First-principles data

Crystal & Space group & Case & Method & Remark & Result & experiment \\
\hline
antifluorite Na$_{2}$Se & - & - & PBEsol & - & mean electronic dielectric constant ε$_{∞}$ 3.968; static refractive index n(0) averaged over directions 1.992; double refraction (n$_{e}$ − n$_{o}$) 0.000 & - \\
Pt3Te2 & I4/mmm & sheet, 1 layer & PBE+D3(BJ) & - & average nearest-neighbor distance 2.645 Å; out-of-plane distance between the outermost atoms 5.171 Å; lattice parameter along the a axis 3.551 Å & - \\
Ca1 Sb2 Zn2 & P$\bar{3}$m1 & - & PBE & - & DOS within ~0.2 eV of E$_{F}$ 0.043 states/eV per atom & - \\
NbW3S7Se & P3m1 & neutral S vacancy (site 7 of 7), 36-atom cell, from the pure elements & PET-OMAD-S (machine-learned potential) & doubtful: it includes the strain energy of another functional's geometry & formation energy 2.87 eV & - \\
Hf1 Si4 Zr1 & Pmma & - & vdW-DF-C09 & doubtful: it includes the strain energy of another functional's geometry & ΔE$_{f}$ -0.70 eV per atom & - \\
Be4 S1 Se3 & P$\bar{4}$3m & - & LAK & - & mean atomic volume 16.8 Å^3/atom & - \\
Mg5 O6 Zn1 & C2/m & magnesium-site copper (site 2 of 3), 20% Cu & PBEsol & - & net spin magnetic moment per cell 1 μ_B; largest atomic spin magnetic moment 0.570 μ_B & - \\
Cd2 Pb3 Se5(010) surface & C2/m & 9.0 Å film & r2SCAN & - & average nearest-neighbor distance 2.835 Å; separation of the film's two opposite outermost atomic planes 6.189 Å; min. internuclear distance 2.752 Å & - \\
Hf1 Pt1 Si1 & Pnma & - & PBEsol & - & lattice parameter along the a axis 6.525 Å; unit-cell parameter b 3.865 Å; c 7.494 Å & a = 6.549, b = 3.883, c = 7.506 Å (diffraction, on the paper's own axes) \\
Al1 Ga1 N6 Sc4(010) surface & C2/m & 13.8 Å film & PBEsol & - & ionisation energy 3.40 eV & - \\
NiIrGe & P4/nmm & (001) surface, 6.1 Å film & PBE & - & work function 4.83 eV & - \\
Nb1 S2 Se2 W1 & P$\bar{6}$m2 & neutral vacancy on the selenium sublattice, 24-atom cell & GFN1-xTB (tight binding) & doubtful: it relaxed to a cell whose proportions differ from the given one's by over 8% & DOS within ~0.4 eV of E$_{F}$ 0.556 states/eV per atom & - \\
Al1 Ga1 In1 O6 Sc1 & R3 & neutral antisite aluminum on the scandium sublattice, 40-atom cell & r2SCAN & - & mean outward relaxation of the nearest neighbours around the defect -0.127 Å; maximum atomic displacement in the host lattice 0.180 Å & - \\
Ga3Sc2AlPN5 & P3 & - & r²SCAN+rVV10 & - & calculated bandgap 2.74 eV & - \\
In1 N5 Sc4(010) surface & Immm & 4.6 Å film & PET-OMat-S+D3(BJ) (machine-learned potential) & - & surface energy per unit area 1.47 J/m² & - \\
Ag1 Ge1 K1 O3 & C2/c & - & SevenNet-l3i5 (machine-learned potential) & - & ω$_{max}$(Γ) of the simulation cell 742.1 cm⁻¹ & - \\
cubic SrTiO$_{3}$ & Pm$\bar{3}$m & neutral vacancy on the titanium sublattice, 35-atom cell & PBEsol & - & net spin magnetic moment per cell 3.998 μ_B; largest atomic spin magnetic moment 0.291 μ_B & - \\
Mg4 O5 Zn1(010) surface & Immm & 4.2 Å film & r2SCAN & - & surface energy per unit area 1.04 J/m² & - \\
Bh CoPt & P$\bar{6}$m2 & - & PBEsol & - & calculated bandgap 0.00 eV & CoPt (P4/mmm): band gap = 0 eV (metallic, no gap) \\
Ge1 Si4 Sn3 & Pmm2 & - & SCAN & - & DOS within ~0.4 eV of E$_{F}$ 0.056 states/eV per atom & - \\
Bi2 O10 Se3 & C2/c & - & PBE & - & lattice parameter along the a axis 16.17 Å; unit-cell parameter b 7.881 Å; c 8.114 Å & b = 7.438 Å (single crystal, 173 K, single-crystal X-ray diffraction, on the paper's own axes) \\
Cl3 Cs1 Ni1 & P6$_{3}$/mmc & - & PBE+U & - & largest atomic spin magnetic moment 1.743 μ_B & ordered moment = 1.1 μB (for Ni, neutron diffraction) \\
Ba1 Na1 P1(10$\bar{1}$0) surface & P$\bar{6}$2m & 20.4 Å film & PW91 & - & ionisation energy 1.67 eV & - \\
Co1 Rh1(11$\bar{2}$0) surface & P$\bar{6}$m2 & 5.3 Å film & PBE & - & DOS within ~0.2 eV of E$_{F}$ 1.312 states/eV per atom; spin polarization near the Fermi level -59.81 %; largest atomic spin magnetic moment 2.074 μ_B & - \\